GGA-PBEsol gives Na5ReO6 in C2/m a formation energy of -1.8 eV per atom.
GGA-PBEsol predicts that Zn$_2$CdMg$_7$S$_6$Se$_4$ in P1 has a volume of 23 Å³ per atom.
GGA-PBE gives Bi$_4$PO$_4$Cl in C2/m a mean distance from Bi to its 3 nearest neighbours of 2.327 Å.
PET-MAD-S 1.6 (machine-learned potential) gives a two-dimensional (2D) nanosheet of Tl$_2$HF (remark: doubtful: the cell and its end members may not have kept one structure) an energy of mixing from TlF and TlH as such sheets of 26.70 meV/atom.
PBE+D3(BJ) gives TiSSe in R3m a mean Fermi velocity of 2.058 10⁵ m/s.
LDA predicts that cadmium on the aluminum site (CdAl) in a sheet of aluminum monosulfide (AlS) (1 of 18 replaced) has a largest spin moment on one atom of 0.266 μB.
HSE06 predicts that a (110) film of YScInN3 (about 10 Å thick) has an electron affinity of 2.7 eV.
GGA-PBEsol gives GaV$_4$S$_8$(001) in F-43m (14.4 Å thin film) a work function of 5.3 eV.
HSE03 predicts that indium on the tin site (InSn) in inverse spinel magnesium orthostannate in Imma (1 of 4 replaced) has a calculated widest gap near the Fermi level of 3.218 eV, a calculated gap between filled and empty levels of 0.334 eV, a net spin moment of the cell of 1 μB and a largest spin moment on one atom of 0.307 μB.
r²SCAN gives a (0001) film of Mg3Sn (about 10 Å thick) a work function of 3.7 eV.
LAK gives rock-salt calcium telluride a volume of 34 Å³ per atom. As measured, it has a volume of 31.93 Å³/atom (diffraction).
SCAN predicts that bismuth on the silicon site (BiSi) (site 2 of 2) in alpha-silicon nitride (1 of 12 replaced) (remark: doubtful) has a net spin moment of the cell of 0.996 μB.
GGA-PBEsol gives the (11-20) surface of WC-type NbN in P-6m2 (10.3 Å film) a work function of 4.1 eV. Measurements on NbN (phase not stated) find a work function of 3.92 eV.
WC predicts that ordered NbAs$_{0.5}$P$_{0.5}$(010) in Imm2 (3.4 Å thin film) (remark: doubtful: it includes the strain energy of another functional's geometry) has a surface energy of 2.1 J/m².
LDA gives SnMg$_2$SiN$_4$(100) in I-4 (7.1 Å thin film) a work function of 5.7 eV.
PBE+D3(BJ) predicts that a sheet of SnPt2SSe5 in Cm (2 layers) (remark: doubtful) has an ionization energy of 5.5 eV.
GGA-PBEsol gives CdZn$_3$Se$_4$O$_{12}$ in P-1 a formation energy of -1.1 eV per atom.
LDA gives Ni$_4$As$_3$Bi(100) in Imm2 (5.5 Å thin film) a density of states within about 0.2 eV of the Fermi level of 0.490 states/eV per atom.
MACE-MPA-0+D3(BJ) (machine-learned potential) gives LiBi$_4$Sb$_4$InTe$_{14}$ in P2/m an elastic Debye temperature of 168.1 K.
PBE+D3(BJ) gives TaMoS3Te in P3m1 a lattice constant a of 3.225 Å and a lattice constant c of 12.70 Å.
r²SCAN gives Al$_3$PAs$_2$(100) in I-4m2 (9.9 Å thin film) an electron affinity of 4.6 eV.
GGA-PBEsol predicts that Ti2CN in Pmmn has a lattice constant a of 3.004 Å, a lattice constant b of 4.245 Å, a lattice constant c of 6.022 Å, a density of 5.266 g/cm³, a mean distance to the nearest neighbour of 2.113 Å and a shortest distance between two atoms of 2.104 Å.
r²SCAN gives CdMgGe$_2$P$_4$ in I-4 a highest zone-centre vibration of the computed cell of 385.0 cm⁻¹ and an energy of mixing from CdGeP2 and MgGeP2 in the I-42d structure of -2.048 meV/atom.
r²SCAN gives scandia (Sc$_2$O$_3$) in R-3c a volume of 12 Å³ per atom. When Sc2O3 (Ia-3) is measured, the volume is 11.96 Å³/atom (diffraction).
HSE06@PBE gives the (100) surface of MgZn2S2Se in I-4m2 (6.0 Å film) a calculated band gap of 3.2 eV.
r²SCAN gives NiPtRu$_2$(010) in Cm (4.0 Å thin film) a work function of 4.8 eV.
GGA-PBE predicts that ordered Hf$_{0.5}$Zr$_{0.5}$Si$_2$ in Pmma has a density of states within about 0.4 eV of the Fermi level of 0.253 states/eV per atom.
LDA gives a sheet of FePS3 in C2/m (1 layer) a work function of 5.3 eV. Experiment gives FePS3 (layered van der Waals crystal, C2/m) a work function of 4.9 eV ((001) face, UPS).
r2SCAN+rVV10 gives a two-dimensional (2D) nanosheet of ordered W$_{0.5}$Mo$_{0.5}$Se$_2$ in Pmma (number of layers: 2) an ionization energy of 5.2 eV.
r²SCAN gives PdPtSi(100) in I-4m2 (4.0 Å thin film) (remark: doubtful: it includes the strain energy of another functional's geometry) a surface energy of 1.5 J/m².
r²SCAN gives ordered Si$_{2.5}$Ge$_{1.5}$C(100) in I-4m2 (7.1 Å thin film) (remark: doubtful: it includes the strain energy of another functional's geometry) a surface energy of 1.1 J/m².
PBE+D3(BJ) predicts that Ga$_2$AlB$_3$N$_3$As$_3$ in P-62m (remark: doubtful: the cell and its end members may not have kept one structure) has an energy of mixing from GaBNAs and AlBNAs in the P-6m2 structure of -1.763 meV/atom.